- Hf5Nb (No. 25): PBEsol mean atomic volume 20.7 Å^3/atom
- GaAl3As4 (Pmm2): PBEsol modulus of rigidity (Hill average) 39.91 GPa, E_Hill 101.1 GPa, Poisson's ratio (Hill) 0.266, empirical Vickers hardness estimate 6.027 GPa, longitudinal sound speed in the polycrystalline material 5.551 km s⁻¹
- NiAs-type MgS (P63/mmc): PBE (remark: doubtful: it includes the strain energy of another functional's geometry) ΔE (vs. P63mc phase) 13.70 meV atom⁻¹
- CdHgZnSe3 (No. 156): Stillinger-Weber (force field) modulus of rigidity (Hill average) 24.89 GPa, E_Hill 65.20 GPa, C11 100.4 GPa, C12 42.22 GPa, C13 35.34 GPa, C33 89.61 GPa
- trigonal tellurium: r2SCAN mean atomic volume 36.1 Å^3/atom [observed: volume = 34.00 Å³/atom (diffraction)]
- W3GaN (No. 221), -1.2% axial strain in the [001] direction: PET-OMat-S (machine-learned potential) mean atomic volume 13.9 Å^3/atom
- MnFePBr, 2D form: LDA calculated bandgap 0.00 eV
- In2GaAlO6 (No. 146), +1.5% equibiaxial strain in (11-20), other strain components zero: PBEsol average nearest-neighbour interatomic distance 1.970 Å, shortest Al nearest-neighbour distance 1.900 Å, longest center-to-vertex distance in the Al coordination polyhedron 2.033 Å
- Hf2V2S3Se5, sheet: LDA DOS within ~0.2 eV of E_F 0.438 states/eV per atom, spin polarization near E_F 12.60 %, max. atomic spin moment m_s 0.750 Bohr magnetons
- silica (No. 141): LDA ΔE (vs. C2/c phase) 7.94 meV atom⁻¹
- GaAlAsSb (No. 156): PBE frequency of the lowest Γ-point optical mode (negative values denote imaginary frequencies) 50.50 cm-1
- Hf2Zr3Ti3N8 (No. 10), -4.5% isotropic strain within the (001) plane: PBE DOS within ~0.4 eV of E_F 0.317 states/eV per atom